{"formula": "Re5V3", "sg": "P4/mmm, no. 123", "xc": "GGA-PBEsol", "remark": "without LO-TO splitting", "top optical phonon [cm⁻¹]": 303}
{"formula": "ZnWTi2", "sg": "Fm-3m, no. 225", "xc": "vdW-DF2", "remark": "without LO-TO splitting", "top optical phonon [cm⁻¹]": 222}
{"formula": "LiNa2Sb", "sg": "F-43m, no. 216", "xc": "MACE-MPA-0 (machine-learned potential)", "remark": "without LO-TO splitting", "top optical phonon [cm⁻¹]": 251}
{"formula": "PbLi2GeSe2S2", "sg": "Fmm2, no. 42", "xc": "PET-OMAD-S (machine-learned potential)", "remark": "without LO-TO splitting", "top optical phonon [cm⁻¹]": 371}
{"formula": "zinc-blende BeSe", "case": "-1.2% (111) biaxial strain", "xc": "SevenNet-l3i5 (machine-learned potential)", "remark": "without LO-TO splitting", "top optical phonon [cm⁻¹]": 488, "expt.": "BeSe (F-43m): highest zone-centre phonon 501 cm⁻¹ (film, Raman scattering)"}
{"formula": "MoVP2", "sg": "Pmc21, no. 26", "xc": "GGA-PBEsol", "remark": "without LO-TO splitting", "top optical phonon [cm⁻¹]": 426}
{"formula": "BaLiSeH", "sg": "P4/nmm, no. 129", "xc": "DFT-LDA", "remark": "without LO-TO splitting", "top optical phonon [cm⁻¹]": 644}
{"formula": "Hf2Pd3Ag", "sg": "P4mm", "case": "+1% uniaxial strain along [001], other dimensions held", "xc": "PET-OMat-S (machine-learned potential)", "remark": "without LO-TO splitting", "top optical phonon [cm⁻¹]": 173}